1. SrAu$_2$SiS$_4$ [I222, #23]: DFT-r2SCAN atomic volume 24 Å³/atom
2. guanajuatite (bismuth triselenide): r2SCAN+D4 atomic volume 29 Å³/atom [experimental value: volume = 28.11 Å³/atom (diffraction)]